Calculated properties

[PBEsol] TiTa(100) surface (#65), 8.1 Å film: mean nearest-neighbor separation = 2.731 Å, z_max − z_min of the slab's atomic positions = 6.276 Å, minimum distance between any two atoms = 2.698 Å
[LDA] AuSbTe₂ (#160), substitutional lead impurity at the gold site, 1 in 7: electronic DOS in a window of about ±0.4 eV centered on the Fermi energy = 0.538 states/eV per atom
[PBEsol] K4PtPd (R-3m): second-order elastic constant C13 = 10.69 GPa, second-order elastic constant C33 = 21.79 GPa, second-order elastic constant C44 = 8.14 GPa, Poisson's ratio (Voigt–Reuss–Hill average) = 0.294, polycrystalline longitudinal sound velocity = 2.595 km s⁻¹, polycrystalline transverse sound velocity = 1.403 km s⁻¹
[LDA] SnGeSe₂ (#26), isolated sheet, 1 layer: calculated smallest valence-to-conduction band gap at the same k-point = 1.124 eV
[SevenNet-l3i5 (machine-learned potential)] SnSi3O8 (Cmmm), neutral Si vacancy (site 2 of 2), 24-atom cell, from the pure elements: E_form = 12.8 eV
[rev-vdW-DF2] alpha-Hg₂MoO₄, isolated sheet, 1 layer: electron affinity (EA) = 5.0 eV
[PBEsol] Pd₂GaSb(100) surface (#31), 3.7 Å film: calculated band gap = 0.0 eV
[PBE+D3(BJ)] HfZrSe₆ (#6): V/N = 23 Å³ per atom
[LDA] BaSrTi₂O₆ (#8), neutral titanium vacancy (site 1 of 2), 30-atom cell, from the pure elements: E_form = 15.7 eV
[LDA] Li₅ScN₂Te (#123), substitutional mercury impurity at the scandium site, 1 in 4 (remark: doubtful): electronic DOS in a window of about ±0.4 eV centered on the Fermi energy = 0.156 states/eV per atom
[PBE] Sn₃SiS₈ (#5): calculated band gap = 2.1 eV
[PBE] AuInSe2 (R3m), (11-20) surface, 4.3 Å film: ionization potential = 5.5 eV
[SevenNet-l3i5 (machine-learned potential)] CsRbGeF6 (F-43m), (110) surface, 9.5 Å film: specific surface energy = 0.1 J m-2
[revTPSS] In₅As₃Sb₂ (#8) (remark: doubtful: it includes the strain energy of another functional's geometry): enthalpy of formation = -0.1 eV/atom
[PBE] TiTaSi₄, thin (110)-oriented layer, about 8 Å thick (on the ordered crystal's own axes), with Ge for the outermost Si: electronic DOS in a window of about ±0.2 eV centered on the Fermi energy = 0.527 states/eV per atom
[HSE06] BN (P-6m2), sheet, 2 layers: calculated band gap = 5.7 eV [lab value: BN (P-6m2): optical gap 6.15 eV (nanostructure, 1 layer, 4 K, deep-UV reflectance contrast)]
[LDA] GaAlN2 (P3m1): V/N = 11 Å³ per atom
[PBEsol] B2 ScAl (Pm-3m), (110) surface, 16.6 Å film: electronic DOS in a window of about ±0.2 eV centered on the Fermi energy = 0.559 states/eV per atom
[PBE] Ta₂AsP (#44) (remark: without LO-TO splitting): highest phonon wavenumber at q = 0 (without LO–TO splitting) = 376 cm⁻¹
[PBEsol] theta-Al₂Cu(101) surface, 7.5 Å film: work function = 4.5 eV
[PBE+D3(BJ)] WMoS₂Se₂ (#156), substitutional rhenium impurity at the molybdenum site, 1 in 4: cell length a = 3.199 Å, lattice parameter c = 12.43 Å, mean dopant-site bond length (CN = 6) = 2.462 Å, volume change per atom = -1.004 %
[AM05] CoAgAl₂ (#123), substitutional gold impurity at the silver site, under -3% of biaxial strain in the (001) plane (on the ordered crystal's own axes), 1 in 8: electronic DOS in a window of about ±0.4 eV centered on the Fermi energy = 0.450 states/eV per atom, net spin magnetic moment per cell = 0.013 μ_B, largest local magnetic moment (spin contribution) = 0.004 μ_B
[PBE] RbKCl2 (P4/mmm), (110) surface, 9.8 Å film: mean nearest-neighbor separation = 3.218 Å, z_max − z_min of the slab's atomic positions = 6.673 Å, minimum distance between any two atoms = 3.144 Å
[WC] Mg₄ZnO₅(100) surface (#12), 12.9 Å film: electron affinity (EA) = 3.8 eV